DFT-r2SCAN gives Y3Ni2Ag3 [P-62m] (remark: doubtful: the average over energy may be far from the value at the Fermi level itself, and can even change the other way) an electronic DOS in a window of about ±0.2 eV centered on the Fermi energy of 0.682 states/eV per atom. vdW-DF-C09 predicts that PtZn2Ge [P6_3/mmc] has an electronic DOS in a window of about ±0.2 eV centered on the Fermi energy of 0.163 states/eV per atom. DFT-HSE06 predicts that Fe2S3 [R-3] has an electronic DOS in a window of about ±0.2 eV centered on the Fermi energy of 0.025 states/eV per atom, a spin polarisation of the electronic states near the Fermi level of 85.79 % and a highest spin moment of any atom of 1.155 μ_B. DFT (LDA) gives InS [Pm-3m] an electronic DOS in a window of about ±0.2 eV centered on the Fermi energy of 0.246 states/eV per atom and an average vF of 10.72 10⁵ m/s. DFT-PBEsol gives NbWAl2Rh2 [Imm2] (on the lattice of NbWRu2Rh2) an electronic DOS in a window of about ±0.2 eV centered on the Fermi energy of 0.920 states/eV per atom. MS2 predicts that PdInSn [P4mm] (under an applied pressure of 4 GPa) has an electronic DOS in a window of about ±0.2 eV centered on the Fermi energy of 0.389 states/eV per atom. DFT-HSE06 predicts that BaAg2Ga3 [P6/mmm] (remark: doubtful: the k-mesh, or the interpolation on it, may be too coarse) has an electronic DOS in a window of about ±0.2 eV centered on the Fermi energy of 0.336 states/eV per atom. vdW-DF3-opt2 predicts that Au3In [Pmmn] has an electronic DOS in a window of about ±0.2 eV centered on the Fermi energy of 0.315 states/eV per atom. DFT-HSE06 gives Ir7Sn [Fm-3m] (remark: doubtful) an electronic DOS in a window of about ±0.2 eV centered on the Fermi energy of 0.434 states/eV per atom. DFT-r2SCAN gives IrGe [Pnma] (+3.6% shear strain between [100] and [001]) an electronic DOS in a window of about ±0.2 eV centered on the Fermi energy of 0.509 states/eV per atom, a strain energy of 5.495 meV atom⁻¹ and a shear stress τ of 2.869 GPa. DFT-PBEsol gives delafossite CuMnO2 [R-3m] an electronic DOS in a window of about ±0.2 eV centered on the Fermi energy of 0.461 states/eV per atom, an average vF of 1.931 10⁵ m/s, a spin polarisation of the electronic states near the Fermi level of 92.26 % and a highest spin moment of any atom of 3.697 μ_B. As measured, CuMnO2 (triclinic low-temperature crednerite (C-1 setting), P-1) has an ordered moment of 3.03 μB (for Mn, 4 K, neutron powder diffraction). optB88-vdW predicts that Co2Ni2AgAl5 [P2/m] has an electronic DOS in a window of about ±0.2 eV centered on the Fermi energy of 0.494 states/eV per atom. OFR2 predicts that AlV4Mo5 [P4/mmm] has an electronic DOS in a window of about ±0.2 eV centered on the Fermi energy of 1.049 states/eV per atom. DFT-r2SCAN gives Rb2NbBr2I4 [C2/m] an electronic DOS in a window of about ±0.2 eV centered on the Fermi energy of 0.998 states/eV per atom. DFT-r2SCAN gives CaMg2Co [Cmcm] an electronic DOS in a window of about ±0.2 eV centered on the Fermi energy of 0.657 states/eV per atom. HSE03 predicts that ScTaFeGe2 [C2/m] has an electronic DOS in a window of about ±0.2 eV centered on the Fermi energy of 0.210 states/eV per atom. revTPSS gives Ni5Au [P4/mmm] an electronic DOS in a window of about ±0.2 eV centered on the Fermi energy of 1.429 states/eV per atom, a spin polarisation of the electronic states near the Fermi level of -74.21 % and a highest spin moment of any atom of 0.674 μ_B. DFT (LDA) gives Ru2O3 [C2/m] an electronic DOS in a window of about ±0.2 eV centered on the Fermi energy of 0.495 states/eV per atom. DFT (LDA) predicts that Ta2NbGe2 [P4/mbm] has an electronic DOS in a window of about ±0.2 eV centered on the Fermi energy of 0.621 states/eV per atom. vdW-DF2 gives MgLa4Ag2Zn [R-3m] (constrained to the MgSc4Ag2Zn lattice) an electronic DOS in a window of about ±0.2 eV centered on the Fermi energy of 0.963 states/eV per atom. revTPSS gives Mo2PtS6 [P-3m1] (constrained to the Zr2PtS6 lattice) an electronic DOS in a window of about ±0.2 eV centered on the Fermi energy of 0.555 states/eV per atom. LDA+SOC predicts that Fe2Si [P-3m1] (under uniaxial strain of +1.6% in the [0001] direction, other dimensions fixed) has an electronic DOS in a window of about ±0.2 eV centered on the Fermi energy of 0.707 states/eV per atom, a highest spin moment of any atom of 2.417 μ_B and a magnitude of the largest atomic orbital magnetic moment of 0.050 μ_B. DFT-r2SCAN gives Fe3Rh [Fm-3m] an electronic DOS in a window of about ±0.2 eV centered on the Fermi energy of 0.332 states/eV per atom, an average vF of 5.487 10⁵ m/s, a spin polarisation of the electronic states near the Fermi level of -36.70 % and a highest spin moment of any atom of 3.091 μ_B. DFT-PBEsol gives Ir3P2 [P-4m2] an electronic DOS in a window of about ±0.2 eV centered on the Fermi energy of 0.627 states/eV per atom.